DFT results

With SCAN, we obtain for CdTe (-0.5% strain applied along the [001] axis) a volume of 34.4 Å³/atom. In the lab, unstrained CdTe (F-43m) shows a volume of 34.01 Å³/atom (diffraction). With PET-OMat-S+D3(BJ) (machine-learned potential), we obtain for HfPtS4 (space group P3m1) a shear modulus (Hill average) of 27.54 GPa, a Young's modulus (Hill average) of 68.55 GPa, an elastic constant C11 of 156.2 GPa, an elastic constant C12 of 42.93 GPa, an elastic constant C13 of 13.91 GPa and an elastic constant C33 of 41.10 GPa. With DFT (LDA), we obtain for a sheet of FeS a density of states within about 0.2 eV of the Fermi level of 0.472 states/eV per atom. With DFT-PBE, we obtain for GeSnZr2O6 (space group P4/mmm) (at 4 GPa) a volume of 14.1 Å³/atom.